Simulation summary

According to DFT (PBEsol), Rb2SeCl4I2 (I4/mmm, tetragonal) has an energy of formation of -1.09 eV per atom.

According to B3PW91, BeSe (P-3m1, trigonal) has a computed smallest direct gap of 5.570 eV. Measurements on BeSe (zincblende, F-43m) find a smallest direct gap of 5.5 eV (direct gap at zone centre).

At the hybrid DFT (HSE06) level, AlB4N5 (I-4m2, tetragonal) (at a pressure of 7.5 GPa) shows a computed band gap of 4.64 eV.

According to hybrid DFT (HSE06), CaYPt2 (P4/mmm) (+0.75% uniaxial strain along [001]) has a volume of 21.5 Å³ per atom.

At the SevenNet-0+D3(BJ) (machine-learned potential) level, AlCa3O4F (I4/mcm, tetragonal) shows a volume of 12.1 Å³ per atom.

At the DFT (PBEsol) level, ZnPbCd2STe3 (Amm2, orthorhombic) (remark: without LO-TO splitting) shows a top optical phonon of 201 cm⁻¹.

According to DFT (r2SCAN), B4N2PAs (R3m) (+0.8% uniaxial strain along [11-20]) has a lowest optical phonon at the zone centre (negative if imaginary) of 160.6 cm⁻¹.

According to hybrid DFT (HSE06), CdLiPTe4 (I-4, tetragonal) (-0.8% strain applied along the [110] axis) has a computed band gap of 1.44 eV.

According to DFT (PBEsol), Cd2Pb2SeTe3 (P3m1) has an energy of formation of -0.28 eV per atom.

According to DFT (LDA), SnAg2H6 (P-3m1, trigonal) has a density of states within about 0.2 eV of the Fermi level of 0.121 states/eV per atom.

According to TPSS, HfTeCl2 (R3m, rhombohedral) has a volume of 22.4 Å³ per atom.

According to DFT (PBEsol), PdAgH3 (P63/mmc, hexagonal) (lattice parameters set to KPdH3 values) has a lowest optical phonon at the zone centre (negative if imaginary) of -449.4 cm⁻¹.

At the hybrid DFT (HSE06) level, AuPdBa2P2 (P-6m2, hexagonal) (at a pressure of 6 GPa) shows a volume of 23.2 Å³ per atom.

According to MACE-MPA-0 (machine-learned potential), Cu4CaAs2 (R-3m, rhombohedral) has a volume of 16.3 Å³ per atom.

According to DFT (PBEsol), quaternary Heusler MnCoNiSn (F-43m) (+1% biaxial strain in the (001) plane, other dimensions held) has a computed band gap of 0.00 eV.

At the SCC-DFTB (tight binding) level, Si (C2/m, monoclinic) (+4.5% equibiaxial strain in (001)) shows a volume of 22.5 Å³ per atom. As measured, unstrained Si (Fd-3m) has a volume of 20.02 Å³/atom (298 K, diffraction).